OsSbTe [P2₁/c] by HSE06 -> theoretical bandgap energy 1.65 eV
LiAcS₂ [R3̄m] by DD-r2SCANH with spin-orbit coupling -> theoretical bandgap energy 3.88 eV
MnFe₂TcO₆ [R32] by r2SCAN+U -> theoretical bandgap energy 1.35 eV
LuBiTe3 [P3m1] by r2SCAN+D4 -> theoretical bandgap energy 1.36 eV
YHg₂ [P6/mmm] by r2SCAN -> theoretical bandgap energy 0.00 eV
MnPa₂O₆ [Immm] by r2SCAN+U -> theoretical bandgap energy 2.65 eV
Ca(N3)2 [I422] by DD-RSH-CAM -> theoretical bandgap energy 6.70 eV
SnO₂ (tin dioxide) [I4/m] by r2SCAN+rVV10 -> theoretical bandgap energy 2.66 eV [experiment: SnO2 (P42/mnm): band gap = 3.7 eV (n-type)]
stannite Cu₂HgSnSe₄ by HSE06 with spin-orbit coupling -> theoretical bandgap energy 0.22 eV [experiment: band gap = 0.17 eV (stannite, 300 K, direct)]
CsScBr3 [P63/mmc] by HSE06 -> theoretical bandgap energy 1.27 eV
Ni3TeO6 [R3] by r2SCAN -> theoretical bandgap energy 1.60 eV [experiment: optical gap = 2.6 eV (roughly, the onset of strong interband transitions, at 4.2 and 300 K, from optical transmittance, on a single crystal)]
Heusler Ba₂HgSn by HSE06 -> theoretical bandgap energy 0.22 eV
KLa₂FeO₄ [P6̄m2] by r2SCAN+U -> theoretical bandgap energy 1.08 eV
Mn₅Fe₂Se₈ [P4̄2m] by r2SCAN -> theoretical bandgap energy 0.33 eV
CaPdF6 [Fm-3m] by r2SCAN -> theoretical bandgap energy 2.57 eV
LiAlTcO₄ [Imm2] by r2SCAN -> theoretical bandgap energy 1.16 eV